DFT results

DFT (PBEsol) gives O_{N} in a sheet of boron nitride (BN) (1-in-16 replacement) (remark: doubtful) a calculated max. energy gap near EF of 4.445 eV.
r²SCAN+D4 predicts that a neutral N interstitial in Au5Sb (R32) (24-atom cell) has an electronic density of states near the Fermi level (within about 0.4 eV) of 0.297 states/eV per atom.
PET-OMat-S (machine-learned potential) predicts that Cd6Te3S2Se (Cm) has a K0 of 41 GPa.
PET-OMAD-S (machine-learned potential) predicts that MoW2VS8 (Pmm2) (remark: doubtful: it includes the strain energy of another functional's geometry) has an alloy formation enthalpy from the Pmm2 parent compounds W3VS8 and Mo3VS8 of -1.636 meV per atom.
PW91 predicts that the (010) facet of CoAuSi2 (Pmn21) (film thickness 11.0 Å) has an electronic density of states near the Fermi level (within about 0.2 eV) of 0.376 states/eV per atom.
DFT (PBE) predicts that MnFePdNi3Pt2 (Amm2) has a density of 12.30 g/cm^3, a mean nearest-neighbour distance of 2.590 Å, an a of 3.671 Å, a lattice constant b of 7.601 Å, a c of 7.583 Å and a mean separation ⟨d⟩ between nickel and its 12 closest neighbors of 2.643 Å.
PET-OMAD-S (machine-learned potential) predicts that the (110) facet of ScInN2 (P4/mmm) (film thickness 11.4 Å) has a γ_surf of 1.04 J m⁻².
PBE+U predicts that Li6VPO8 (Pm) has a calculated band gap Eg of 4.29 eV.
DFT-LDA gives N_{O} (site 3 of 6) in MgCdZn4O6 (P3m1) (1-in-18 replacement) (remark: doubtful) a total spin magnetic moment of the cell of 0.217 μ_B and a largest on-site spin moment of 0.059 μ_B.
PET-MAD-S 1.6 (machine-learned potential) gives CuSe2 (Pnnm) a volume of 19.6 Å³/atom. In the lab, CuSe2 (Pnnm) shows a volume of 19.43 Å³/atom (diffraction).
DFT (PBEsol) gives ilmenite cadmium metastannate (R-3) an E_f of -1.50 eV/atom.
DFT-LDA predicts that the (110) surface of VAu4 (I4/m) (13.6 Å film) has a WF of 5.11 eV.